We ran GGA-PBEsol on cubic MnPtSb (F-43m) and found that its resistivity at 300 K is 15.0 μΩ cm.
When delafossite PdRhO$_2$ is calculated with r²SCAN, the resistivity at 300 K is 13.0 μΩ cm. In the lab, it shows a resistivity of 10 μΩ cm (in the basal plane, 300 K, ion-beam-patterned bar).